First-principles data

BEEF-vdW predicts that HfCo3B (Pm-3m) has an atomic volume of 11.5 A^3/atom.
TASK predicts that Zn4MgSeTe4 (No. 44) ([001] axis strained uniaxially by -2.4%) has a calculated lowest direct bandgap of 2.732 eV.
HSE predicts that Ba2Ag3In (Cm) has a DOS near E_F (about ±0.2 eV) of 0.497 states/eV per atom.
GGA-PBEsol gives PtLa2CaN (No. 123) an atomic volume of 22.7 A^3/atom.
r2SCAN0 gives Mg4SSe2Te (No. 115) a calculated lowest direct bandgap of 3.976 eV.
rev-vdW-DF2 gives Zr3S4Se2 (No. 12) (constrained to the Sn3S4Se2 lattice) a calculated lowest direct bandgap of 0.573 eV.
GGA-PBEsol predicts that HfPtSi (Imm2) (remark: without LO-TO splitting) has a maximum zone-center phonon frequency (no LO-TO splitting) of 404 cm⁻¹.
GGA-PBEsol predicts that AlAgCl3Br (No. 1) (remark: doubtful) has a harmonic average of the effective mass of holes over crystal directions of 2.461 m_e.
HSE12s gives SrIrZn2 (R3m) (-1.5% biaxial strain in the (0001) plane) (remark: without LO-TO splitting) a maximum zone-center phonon frequency (no LO-TO splitting) of 239 cm⁻¹.
HSE03 predicts that CuPd2Zn (No. 225) (under biaxial strain of +1.6% in the (110) plane) has a softest optical mode frequency at q = 0 (negative if unstable) of 141.6 cm⁻¹.
r2SCAN+D3(BJ) predicts that IBr3 (No. 2) (1 GPa) has a softest optical mode frequency at q = 0 (negative if unstable) of 43.98 cm⁻¹.
SevenNet-l3i5 (machine-learned potential) gives PtPd5V2 (No. 139) (remark: not the ground state; without LO-TO splitting) a maximum zone-center phonon frequency (no LO-TO splitting) of 240 cm⁻¹.
LDA predicts that Ti2HfS4Se2 (No. 164) has a ΔE_f of -1.43 eV atom⁻¹.
r2SCAN+rVV10 predicts that HgCaNaSb (No. 216) has a ΔE_f of -0.74 eV atom⁻¹.
r²SCAN gives CdCaBaSb2 (No. 36) a lattice parameter a of 4.754 angstrom, a b-axis lattice constant of 18.82 angstrom, a c lattice constant of 7.481 angstrom, a mass density of 5.293 g/cm³ and a mean nearest-neighbour distance of 3.074 angstrom.
r²SCAN predicts that CaIrGaSi (R3m) has a ρ_ab (phonon-limited, 300 K) of 18.20 μΩ cm, a phonon contribution to the c-axis resistivity at 300 K of 43.00 μΩ cm, a total EPC strength λ of 0.581 and an electron MFP at 300 K of 5.629 nm.
GGA-PBEsol gives HfZrCo4 (F-43m) a DOS near E_F (about ±0.2 eV) of 1.286 states/eV per atom, a G_VRH of 103.0 GPa, a VRH-averaged elastic modulus E of 266.1 GPa, a second-order elastic constant C11 of 325.8 GPa, a second-order elastic constant C12 of 157.7 GPa and a second-order elastic constant C44 of 117.9 GPa.
r²SCAN predicts that CdMg (No. 123) has a (ρλ)_c of 8.146 10⁻¹⁶ Ω m².
DD-PBE0 gives Sc2InAlN4 (P3m1) (on the lattice of Sc2GaAlN4) a calculated E_gap of 3.35 eV.
MS1 gives Li2KRbSe2 (No. 99) a ΔE_f of -1.29 eV atom⁻¹.
Experimentally, unstrained CdSe (sphalerite, F-43m) has a band gap of 1.7 eV (300 K, direct). LDA gives sphalerite-type cadmium selenide (under biaxial strain of -1.5% in the (111) plane) a calculated E_gap of 0.38 eV.
GGA-PBEsol gives HfZnN2 (No. 141) a calculated lowest direct bandgap of 1.787 eV.
HSE predicts that Ga2Al5P4Bi3 (No. 160) has a calculated E_gap of 0.00 eV.
LDA gives Sn2Ge2SeTe3 (No. 160) (remark: doubtful) a harmonic average of the effective mass of holes over crystal directions of 0.198 m_e.
HSE gives Ga4Sb3As (No. 156) a DOS near E_F (about ±0.2 eV) of 0.016 states/eV per atom.
Stillinger-Weber (force field) predicts that Zn4Cd2S3Se3 (No. 156) has a softest optical mode frequency at q = 0 (negative if unstable) of 41.37 cm⁻¹.
LDA predicts that Cd5S3Te2 (I-4m2) has an atomic volume of 27.8 A^3/atom.
GGA-PBEsol gives AlCuNb (No. 194) (remark: without LO-TO splitting) a maximum zone-center phonon frequency (no LO-TO splitting) of 372 cm⁻¹.
r²SCAN predicts that Ti2NbV2Fe (C2/m) (-1.5% biaxial strain in the (100) plane) has a softest optical mode frequency at q = 0 (negative if unstable) of 127.3 cm⁻¹.
rVV10 gives AuAgS2 (No. 12) (+2% [100] uniaxial strain, lateral dimensions fixed) a calculated E_gap of 0.00 eV.
SevenNet-0 (machine-learned potential) gives V5Fe (Cmmm) (remark: without LO-TO splitting) a maximum zone-center phonon frequency (no LO-TO splitting) of 265 cm⁻¹.
When unstrained ScSe (Fm-3m) is measured, the volume is 20.09 Å³/atom (diffraction). MS1 gives rock-salt ScSe (Fm-3m) (-1% biaxial strain in the (001) plane) an atomic volume of 20.2 A^3/atom.